PBEsol predicts that hexagonal Ta6CN5 (space group P-6m2, No. 187) has a density of states N(E) averaged over approximately EF ± 0.4 eV of 0.272 states/eV per atom, a GH of 245.6 GPa, a Hill-averaged Young's modulus of 597.7 GPa, an elastic constant C11 of 659.7 GPa, an elastic constant C12 of 203.9 GPa and an elastic constant C13 of 149.3 GPa. r²SCAN predicts that orthorhombic BaSrCdAs2 (space group Cmc21, No. 36) has an atomic volume of 30.6 A^3/atom. MACE-MPA-0 (machine-learned potential) gives Hf2InN (space group R-3m) an atomic volume of 16.8 A^3/atom. HISS+SOC gives monoclinic BaMgSn2Te4 (space group P2/m, No. 10) a calculated direct gap Eg,dir of 0.624 eV. PBEsol gives trigonal La2Au (space group P-3m1, No. 164) (on the lattice of La2Ir) a wavenumber of the lowest-lying optical phonon at the Brillouin zone centre (negative if imaginary) of 57.39 cm⁻¹. PBEsol predicts that monoclinic Mg3ZnSeTe3 (space group Pm, No. 6) (remark: without LO-TO splitting) has a highest phonon wavenumber at q = 0 (without LO–TO splitting) of 293 cm⁻¹. mBEEF predicts that β-cristobalite SiO2 (space group I-42d, No. 122) (-2% uniaxial strain along [110]) has an atomic volume of 14.9 A^3/atom. When unstrained SiO2 (P3221) is measured, the volume is 12.54 Å³/atom (diffraction). r²SCAN predicts that L12 TiPd3 (+1.5% biaxial strain in the (111) plane) has a mean carrier speed at the Fermi energy of 2.197 10⁵ m/s, a strain energy of 7.708 meV per atom and an average in-plane normal stress (+ tensile, − compressive) of 5.395 GPa. MS-PBEl predicts that hexagonal CoWN2 (space group P63mc, No. 186) (remark: not the ground state) has a density of states N(E) averaged over approximately EF ± 0.2 eV of 0.260 states/eV per atom, a spin polarization P close to the Fermi level of -30.30 % and a maximum spin magnetic moment on a single atom of 2.283 μB. PBEsol predicts that orthorhombic LiSi2Sb3 (space group Imm2, No. 44) has an atomic volume of 27.4 A^3/atom. HSE06 predicts that tetragonal BaMgAl (space group I4/mmm, No. 139) has a density of states N(E) averaged over approximately EF ± 0.2 eV of 0.558 states/eV per atom, a GH of 15.44 GPa, a Hill-averaged Young's modulus of 38.45 GPa, an elastic constant C11 of 55.06 GPa, an elastic constant C12 of 11.65 GPa and an elastic constant C13 of 16.69 GPa. GAM predicts that rhombohedral NaLi2AsBr6 (space group R-3, No. 148) (remark: doubtful: it includes the strain energy of another functional's geometry) has a formation enthalpy of -1.08 eV per atom.